Computed values

We ran optB86b-vdW on antiperovskite Co4N and found that its DOS near EF (about ±0.2 eV) is 1.382 states/eV per atom, its near-EF spin polarization is -79.20 % and its largest local spin magnetic moment μ_spin is 1.893 μ_B. Experimentally, Co4N (Pm-3m) has an ordered moment of 1.48 μB (film, for Co, 300 K, XMCD).

When Ir3Ni [R-3m] is calculated with DFT-LDA, the DOS near EF (about ±0.2 eV) is 1.217 states/eV per atom, the mean Fermi velocity ⟨vF⟩ is 4.191 10⁵ m/s and the largest local spin magnetic moment μ_spin is 0.000 μ_B.

When PtPdIn [C2/m] (+5.4% shear strain between [010] and [001]) is calculated with HSE06 hybrid DFT, the DOS near EF (about ±0.2 eV) is 0.247 states/eV per atom, the strain energy per atom is 9.997 meV atom⁻¹ and the shear stress component is 3.596 GPa.

We ran AM05 on CsWBr6 [R-3m] (+4.5% biaxial strain in the (0001) plane, other dimensions held) and found that its DOS near EF (about ±0.2 eV) is 1.463 states/eV per atom.

We ran r2SCAN meta-GGA on Y3PdAl5 [P-62m] and found that its DOS near EF (about ±0.2 eV) is 0.291 states/eV per atom.

When LaAgZnAl2 [I-4m2] is calculated with SOGGA, the DOS near EF (about ±0.2 eV) is 0.413 states/eV per atom.

We ran optB88-vdW+SOC on ZrSn5O3 [P31m] (remark: doubtful) and found that its DOS near EF (about ±0.2 eV) is 0.460 states/eV per atom.

When ScMo5 [C2/m] (+1.5% biaxial strain in the (001) plane) is calculated with r²SCAN+SOC, the DOS near EF (about ±0.2 eV) is 0.663 states/eV per atom, the strain energy per atom is 8.717 meV atom⁻¹ and the average in-plane stress (tensile positive) is 5.553 GPa.

When ordered Zr1.5Ti1.5Te2 [Amm2] (-1% uniaxial strain along [100]) is calculated with rVV10 (remark: doubtful), the DOS near EF (about ±0.2 eV) is 0.663 states/eV per atom.

When Au3Cu [I4/mmm] (+2.4% biaxial strain in the (100) plane, other dimensions held) is calculated with DFT-LDA, the DOS near EF (about ±0.2 eV) is 0.293 states/eV per atom and the mean Fermi velocity ⟨vF⟩ is 10.92 10⁵ m/s.

We ran GGA-PBEsol on CaFe2Si2 [I4/mmm] (-2% uniaxial strain along [100]) and found that its DOS near EF (about ±0.2 eV) is 0.813 states/eV per atom, its near-EF spin polarization is -45.94 %, its largest local spin magnetic moment μ_spin is 0.807 μ_B, its strain energy per atom is 2.990 meV atom⁻¹ and its uniaxial stress (tension positive) is -2.980 GPa.

We ran BLYP on InGa2Zn [R-3m] (on the lattice of InGa2Al) and found that its DOS near EF (about ±0.2 eV) is 0.413 states/eV per atom and its mean Fermi velocity ⟨vF⟩ is 12.50 10⁵ m/s.

We ran optB86b-vdW on Sc4Sb3Se [Pm-3m] and found that its DOS near EF (about ±0.2 eV) is 0.313 states/eV per atom.

When TiTa2W3 [P4/mmm] is calculated with r2SCAN meta-GGA, the DOS near EF (about ±0.2 eV) is 1.027 states/eV per atom.

When Zr2Cu3In2 [R-3m] (on the lattice of Zr2Ir3In2) is calculated with GGA-PBEsol, the DOS near EF (about ±0.2 eV) is 0.668 states/eV per atom.

We ran MS-B86bl on Mo2CuAl [I4/mmm] and found that its DOS near EF (about ±0.2 eV) is 0.515 states/eV per atom and its mean Fermi velocity ⟨vF⟩ is 5.424 10⁵ m/s.

When TaV2Ge6 [C222] is calculated with HSE06 hybrid DFT, the DOS near EF (about ±0.2 eV) is 0.360 states/eV per atom.

We ran GGA-PBEsol on L21 GdCu2In and found that its DOS near EF (about ±0.2 eV) is 0.372 states/eV per atom, its mean Fermi velocity ⟨vF⟩ is 6.213 10⁵ m/s, its near-EF spin polarization is -19.56 % and its largest local spin magnetic moment μ_spin is 6.824 μ_B.

When CuHf3N4 [Pm-3m] is calculated with r2SCAN meta-GGA, the DOS near EF (about ±0.2 eV) is 0.279 states/eV per atom.

When Ta3Pb [P4/mmm] is calculated with r2SCAN meta-GGA, the DOS near EF (about ±0.2 eV) is 0.519 states/eV per atom and the mean Fermi velocity ⟨vF⟩ is 4.261 10⁵ m/s.

We ran HSE06 hybrid DFT on hcp In and found that its DOS near EF (about ±0.2 eV) is 0.422 states/eV per atom and its mean Fermi velocity ⟨vF⟩ is 15.23 10⁵ m/s.

We ran BEEF-vdW on Y4PdZn2Al [R-3m] and found that its DOS near EF (about ±0.2 eV) is 0.671 states/eV per atom.

We ran optB88-vdW on ZrS [P4/nmm] and found that its DOS near EF (about ±0.2 eV) is 0.709 states/eV per atom.

We ran r2SCAN meta-GGA on Fe2Pt3 [I4/mmm] (on the lattice of Fe2Ni3) and found that its DOS near EF (about ±0.2 eV) is 0.511 states/eV per atom, its near-EF spin polarization is -6.37 % and its largest local spin magnetic moment μ_spin is 2.821 μ_B.

We ran DFT-LDA on PdCu4Sb [F-43m] (at 12 GPa) and found that its DOS near EF (about ±0.2 eV) is 0.359 states/eV per atom.

We ran LDA+SOC on CaRhGeSi2 [I4mm] (on the lattice of SrRhGeSi2) and found that its DOS near EF (about ±0.2 eV) is 0.369 states/eV per atom.

When CSi3 [P3m1] is calculated with rSCAN, the DOS near EF (about ±0.2 eV) is 0.180 states/eV per atom and the mean Fermi velocity ⟨vF⟩ is 4.848 10⁵ m/s.

When LaCuAs2 [R-3m] is calculated with optB88-vdW, the DOS near EF (about ±0.2 eV) is 0.493 states/eV per atom.

We ran r²SCAN+SOC on LiRhIn2 [Fm-3m] and found that its DOS near EF (about ±0.2 eV) is 0.352 states/eV per atom and its mean Fermi velocity ⟨vF⟩ is 9.360 10⁵ m/s.

We ran HSE06 hybrid DFT on VRh [Cmmm] and found that its DOS near EF (about ±0.2 eV) is 0.268 states/eV per atom and its mean Fermi velocity ⟨vF⟩ is 4.700 10⁵ m/s.

We ran GGA-PBEsol on rock-salt TiN [Fm-3m] (-1.2% biaxial strain in the (111) plane) and found that its DOS near EF (about ±0.2 eV) is 0.393 states/eV per atom, its mean Fermi velocity ⟨vF⟩ is 7.384 10⁵ m/s, its unscreened plasma energy averaged over polarisation directions is 8.034 eV, its Drude ħω_p (ab-plane component) is 8.087 eV, its free-carrier plasma energy in the c direction is 7.927 eV and its orientationally averaged ρλ figure of merit is 5.863 10⁻¹⁶ Ω m². In experiments on unstrained TiN (Fm-3m), the plasma energy is 7 eV.

We ran SCAN+rVV10 on PdSe2 [P-3m1] (on the lattice of PdTe2) and found that its DOS near EF (about ±0.2 eV) is 0.448 states/eV per atom and its mean Fermi velocity ⟨vF⟩ is 4.126 10⁵ m/s.